Computed values

DyMg4O(BO3)3 [Cm] by r²SCAN+rVV10 => mean atomic volume 10.0 Å3/atom
Zr2Rh6H [Fm-3m] by r2SCAN => mean atomic volume 13.7 Å3/atom
PaMnSi2 [Pnma] by r2SCAN => calculated bandgap 0.00 eV
Ca12V7WO32 [P1] by r2SCAN => bulk modulus 86 GPa
Ag6SiO4(SO4) [I4_1/amd], silicon-site germanium (Ge_Si) by the study of a defect (r²SCAN, against HSE06's band edges) => E_form (mid-gap Fermi level, growth conditions favoring the defect) 0.12 eV, defect formation energy E_f (most stable site, E_F at mid-gap, growth conditions favoring the defect) 0.12 eV
Sr3SiO(100) surface [Pnma] by RPBE => C adsorption energy (RPBE) 2.97 eV
Mg7Pt2Au2 [Imm2], (100) surface by r2SCAN => vacuum work function 3.80 eV
Co2Si-type distrontium germanide by r2SCAN => crystal density 4.08 g/cm³, energy relative to competing phases -59 meV per atom, cohesion energy 3.14 eV/atom
potassium calcium fluorocarbonate [P-6m2] by r²SCAN+rVV10 => bulk modulus 63 GPa
YHfN2 [R-3m], neutral nitrogen vacancy defect (Vac_N), N-rich by r2SCAN => ΔE_f 4.43 eV
caesium tellurate(001) surface [Pnma] by band alignment in G0W0 (on r²SCAN's bands) => E_vac − E_VBM at the G0W0 level 7.52 eV, E_vac − E_CBM (G_0W_0) 1.15 eV
copper manganese arsenide [Pnma] by the RPA on formation and cohesion (on r²SCAN's orbitals) (remark: from α-Mn and grey As) => formation energy from exact exchange plus RPA correlation (EXX+RPA) -0.27 eV/atom
Hf4NbN5 [I4/m] by the RPA on the rivals' mixture (on r²SCAN's orbitals) => energy above the mixture of competing phases (RPA) 22 meV per atom
TbScO3 [Pnma] by r2SCAN => bulk modulus 181 GPa
ordered Ba0.2Sr0.8TiO3 [P4/mmm] by HSE06 => calculated bandgap 3.32 eV [lab value: Ba0.2Sr0.8TiO3 (alloy, Pm-3m): smallest direct gap = 3.63 eV (film, optical transmission)]
Ti3Ge2 [P4/mbm] by r2SCAN => formation enthalpy -0.70 eV/atom